When Li₂MgSb₂O₇ (I4/mmm, tetragonal) (pressurized to 3 GPa) is calculated with PBE, the volumetric strain is -2.872 %. When Mg₃SSeTe (P3m1, trigonal) is calculated with PBE, the mean atomic volume is 27.9 A^3/atom. We ran MACE-MPA-0 (machine-learned potential) on IrPtCuAl₃ (P4mm, tetragonal) and found that its E_form is -0.70 eV per atom. When Sr₂HfZrO₆ (P4/mbm, tetragonal) (ε_biax = -2.4% in the (001) plane) is calculated with PBE, the (001) out-of-plane strain is 1.352 %. We ran PBE+D3(BJ) on MoReS4 (P-3m1) and found that its cell length a is 3.137 angstrom, its lattice parameter c is 23.90 angstrom, its density ρ is 6.691 g/cm³ and its ⟨d_NN⟩ is 2.396 angstrom. We ran LDA on NbMoC₂ (Pmm2, orthorhombic) (ε_biax = +0.5% in the (001) plane) and found that its mean atomic volume is 10.7 A^3/atom. We ran PBE on a two-dimensional (2D) nanosheet of WSeTe (uniaxial strain of +6% parallel to the shortest primitive vector, no Poisson relaxation) and found that its WF is 4.85 eV. We ran PBEsol on Ta₂Si (I4/mcm, tetragonal) and found that its out-of-plane (c-axis) ρλ product is 16.12 10⁻¹⁶ Ω m². When ZrMoSi₄ (P2, monoclinic) (uniaxial [001] strain of +0.8%) is calculated with revTPSS, the density of states N(E) averaged over approximately E_F ± 0.4 eV is 0.312 states/eV per atom. When wurtzite InN (P63mc) (+0.5% biaxial strain in the (0001) plane) is calculated with SevenNet-l3i5 (machine-learned potential), the mean atomic volume is 16.2 A^3/atom. Experimentally, unstrained InN (P63mc) has a volume of 15.39 Å³/atom (diffraction). We ran BLYP on Sn₃Ge₄Si₃ (Cm, monoclinic) (ε_biax = +3% in the (112̄0) plane) and found that its computed bandgap energy is 0.00 eV. When MgZn₅O₆ (P3m1, trigonal) (uniaxial [11̄00] strain of -3%) is calculated with PBEsol, the mean atomic volume is 11.8 A^3/atom. When a sheet of B2PN (+3% biaxial strain in its plane) is calculated with PBEsol (remark: without LO-TO splitting), the top zone-centre optical mode is 1120 cm⁻¹. When SiSn (Cm) is calculated with PBEsol, the minimum first-shell distance around Sn is 2.575 angstrom and the distance from tin to the furthest atom in its first coordination sphere is 2.803 angstrom. When CoNiSi₂ (P4/mmm, tetragonal) (ε_biax = -2.4% in the (100) plane) is calculated with PBEsol, the mean atomic volume is 10.6 A^3/atom. When pyrite-type PdS₂ (Pa3̄, cubic) is calculated with PBEsol, the density ρ is 5.659 g/cm³, the ⟨d_NN⟩ is 2.194 angstrom, the cell length a is 5.850 angstrom and the average distance from the S site to its 4 nearest neighbors is 2.372 angstrom. When PdS2 (phase not stated) is measured, the density is 4.92 g/cm³ (phase prepared at 63 kbar, 1450 C, pycnometry). When HfZr (P-6m2) (+1.5% biaxial strain in the (0001) plane) is calculated with PET-OMat-S (machine-learned potential) (remark: without LO-TO splitting), the top zone-centre optical mode is 122 cm⁻¹. When Hf₂CN (R3̄m, rhombohedral) is calculated with r²SCAN (remark: doubtful: it includes the strain energy of another functional's geometry), the E_form is -1.65 eV per atom. When Fe3Co4Ni5 (P2/m) (+4.5% shear strain between [001] and [010]) is calculated with PBEsol, the computed bandgap energy is 0.00 eV. When Mg2CdZn3O6 (R3) (+2.4% uniaxial strain along [0001]) is calculated with PBEsol, the mean atomic volume is 12.5 A^3/atom. We ran PBEsol on FeCoO2 (P2/m) (-1.5% biaxial strain in the (100) plane) and found that its mean atomic volume is 8.9 A^3/atom. We ran r²SCAN+SOC on HfTiN (Cmmm, orthorhombic) (+2.4% strain along [010], no Poisson relaxation) and found that its density of states N(E) averaged over approximately E_F ± 0.2 eV is 0.434 states/eV per atom. We ran PBE on ZnHgSeTe (Pmm2, orthorhombic) (ε_biax = +4.5% in the (001) plane) and found that its mean atomic volume is 30.8 A^3/atom. When PbAu2ZrSe4 (Imm2) is calculated with PW91, the density of states N(E) averaged over approximately E_F ± 0.2 eV is 0.214 states/eV per atom. When V₂WMo (Fm3̄m, cubic) is calculated with vdW-DF, the mean atomic volume is 15.0 A^3/atom. When SiGe₃N₄O₂ (P1, triclinic) is calculated with MACE-MPA-0+D3(BJ) (machine-learned potential) (remark: without LO-TO splitting), the top zone-centre optical mode is 931 cm⁻¹. We ran PET-OMAD-S+D3(BJ) (machine-learned potential) on CaSbSe3 (R-3) and found that its mean atomic volume is 26.7 A^3/atom. We ran LDA on NaIO₂H₂ (Cmcm, orthorhombic) (remark: doubtful) and found that its directional harmonic mean hole mass ⟨1/m_h*⟩⁻¹ is 0.999 m₀. When anatase-type SnO₂ (I4₁/amd, tetragonal) is calculated with GLLB-SC, the computed bandgap energy is 3.86 eV. In the lab, SnO2 (rutile, P42/mnm) shows a band gap of 3.8 eV (powder, UV-vis-NIR diffuse reflectance). When MgZnSe₂ (P3m1, trigonal) (ε_biax = -0.8% in the (0001) plane) is calculated with PBEsol+D3(BJ), the mean atomic volume is 23.9 A^3/atom. When Sc2InN3 (P-3m1) (+2% biaxial strain in the (0001) plane) is calculated with LDA, the computed bandgap energy is 1.02 eV. We ran rev-vdW-DF2 on ReTe₂ (P6₃/mmc, hexagonal) and found that its density of states N(E) averaged over approximately E_F ± 0.2 eV is 0.893 states/eV per atom and its relative energy E_rel (reference: R3m structure) is 0.19 meV per atom.